{"formula": "Zr3ScN4", "sg": "Pm-3m, cubic", "xc": "DFT (r2SCAN)", "bulk modulus [GPa]": 254}
{"formula": "ZnAl2GeAs4", "sg": "P-42m", "xc": "DFT (r2SCAN)", "bulk modulus [GPa]": 73}
{"formula": "ZnBeSi2As4", "sg": "Pc, monoclinic", "xc": "DFT (r2SCAN)", "bulk modulus [GPa]": 80}
{"formula": "tetragonal Fe2B", "xc": "DFT (r2SCAN)", "bulk modulus [GPa]": 240, "measured": "bulk modulus 164 GPa"}
{"formula": "Ti6Ni17Ge4Si3", "sg": "I4/mmm", "xc": "DFT (r2SCAN)", "bulk modulus [GPa]": 199}
{"formula": "NbGe", "sg": "P213, cubic", "xc": "DFT (r2SCAN)", "bulk modulus [GPa]": 170}
{"formula": "ZnMgF4", "sg": "Cmmm, orthorhombic", "xc": "DFT (r2SCAN)", "bulk modulus [GPa]": 111}
{"formula": "Ta6Ba7O21", "sg": "R-3m, rhombohedral", "xc": "r2SCAN+rVV10", "bulk modulus [GPa]": 148}
{"formula": "Sc2Ba2O5", "sg": "P4/mmm, tetragonal", "xc": "DFT (PBEsol)", "bulk modulus [GPa]": 117}
{"formula": "Al15ScGd16O47", "sg": "P1, triclinic", "xc": "DFT (r2SCAN)", "bulk modulus [GPa]": 197}
{"formula": "TaNi2K3O6", "sg": "C2/m, monoclinic", "xc": "r2SCAN+U", "bulk modulus [GPa]": 112}
{"formula": "Rb2GeBr4", "sg": "Pnma, orthorhombic", "xc": "DFT (r2SCAN)", "bulk modulus [GPa]": 12}
{"formula": "Sc5Os4Ga", "sg": "Cmmm", "xc": "DFT (r2SCAN)", "bulk modulus [GPa]": 155}
{"formula": "Ca3Ni2VP6O21", "sg": "P-1, triclinic", "xc": "r2SCAN+U", "bulk modulus [GPa]": 86}
{"formula": "Mg2GeSeBrCl3", "sg": "P3m1, trigonal", "xc": "DFT (r2SCAN)", "bulk modulus [GPa]": 15}
{"formula": "AlGaTe2", "sg": "P-1, triclinic", "xc": "r2SCAN+rVV10", "bulk modulus [GPa]": 23}
{"formula": "VScO4", "sg": "Cmcm, orthorhombic", "xc": "DFT (r2SCAN)", "bulk modulus [GPa]": 91, "measured": "VScO4 (zircon, I41/amd): bulk modulus 178 GPa (300 K, high-pressure powder XRD)"}
{"formula": "CaSi2", "sg": "I41/amd", "xc": "DFT (r2SCAN)", "bulk modulus [GPa]": 66}
{"formula": "RbZr4O2N3", "sg": "R-3m", "xc": "DFT (r2SCAN)", "bulk modulus [GPa]": 176}
{"formula": "ScAg2Al5", "sg": "Pmma", "xc": "DFT (r2SCAN)", "bulk modulus [GPa]": 97}
{"formula": "Sc6N5F", "sg": "C2/m, monoclinic", "xc": "DFT (r2SCAN)", "bulk modulus [GPa]": 183}
{"formula": "Gd2Ti2O5Se2", "sg": "I4/mmm", "xc": "DFT (r2SCAN)", "bulk modulus [GPa]": 91}
{"formula": "HgZrScB3", "sg": "P-3m1, trigonal", "xc": "DFT (r2SCAN)", "bulk modulus [GPa]": 141}
{"formula": "InV2C", "sg": "P63/mmc, hexagonal", "xc": "DFT (r2SCAN)", "bulk modulus [GPa]": 167}